Computed values

Zr2SeS3(40-1) (space group #12) (outermost layer Se, subsurface S, Zr and S, from the bulk band edges) was studied in r2SCAN+rVV10, where its ionization potential equals 6.26 eV. Measurements on ZrS1.5Se0.5 (alloy, P-3m1) find an ionisation energy of 6.74 eV ((001) face, photoemission threshold). A random solid solution of Ti0.5V1.5O3 (space group #15) was studied in r2SCAN+U, where its energy of formation equals -2.70 eV per atom. Within HSE06 hybrid DFT, a random solid solution of Ca2.25Sr0.75SiO (space group #62) is found to have a calculated band gap of 0.57 eV. A neutral O vacancy (on the site with bonds of Al 1.80, Al 1.94, Al 2.00, Al 2.00 Å) in Al2O3 (θ-phase, charge 0) was studied in HSE06 hybrid DFT (remark: this method missed its lab check), where its formation energy (against half a free O2 molecule) equals 6.97 eV.